Calculated properties

Compound, Symmetry, Case, experimental value, Functional, Volume [Å³/atom]
B19 AuCd, Pmma, -, volume 18.27 Å³/atom (diffraction), r2SCAN, 18.8
MgZrOsSn, No. 216, -, -, r2SCAN, 17.9
TlTiVO5, No. 62, -, -, r2SCAN+U, 13.4
Th2Ir3Al, R-3m, -, -, r2SCAN, 19.0
Tm11S15, C2/m, -, -, r2SCAN, 23.2
Pd5GaSe, No. 123, -, -, r2SCAN, 15.8
Sc4HfN5, No. 87, -, -, PBEsol, 11.2
GePS, No. 62, -, -, r2SCAN, 27.5
TlRh5S8, No. 12, -, -, r2SCAN, 18.7
ReC, Pm-3m, -, -, r2SCAN, 11.6
GaOCl, Pca21, -, -, HSE06+D3, 19.6
Be4Sb2SiTe3, No. 119, -, -, r2SCAN, 23.4
SnIF, P4/nmm, -, -, MS2, 26.9
Sr2Th2As3P, R-3m, -, -, r2SCAN+rVV10, 28.9
TcGa2Sn, No. 14, -, -, r2SCAN+rVV10, 19.5
W2TeSeS2, No. 6, -, -, r2SCAN+rVV10, 21.0
CaBiFeTiO6, No. 146, -, -, r2SCAN+U, 11.9
Ca, No. 139, -, "Ca (Fm-3m): volume 43.93 Å³/atom (298 K, diffraction)", r2SCAN, 43.3
Ca2ZnSb2, No. 6, -, -, r2SCAN, 27.8
Mg2Hf3O8, No. 212, -, -, r2SCAN0, 12.7
CsBa2I5, No. 14, -, -, r2SCAN+rVV10, 44.9
K2(NO3)(N3), No. 26, -, -, r2SCAN+rVV10, 14.8
Lu4HfGe2O12, No. 8, -, -, HSE06, 11.8
TiPdPb, No. 62, -, -, PBEsol, 20.1
Be12SiB6, No. 156, -, -, PBEsol, 7.8
Sr2FeTiO6, No. 225, -, -, r2SCAN, 11.6
ordered GeSe0.25S0.75, No. 2, -, -, r2SCAN+D4, 22.0
Ba3Ga2Ge4, No. 12, -, -, r2SCAN, 27.1
CuPt-ordered Ga0.5Al0.5As, -, -, -, r2SCAN, 22.8
PtAuTe4, No. 164, NM calculation, -, r2SCAN+rVV10, 25.4
Cs2CdSn, No. 63, -, -, r2SCAN+rVV10, 44.9
SbS2, No. 227, -, -, r2SCAN+rVV10, 23.5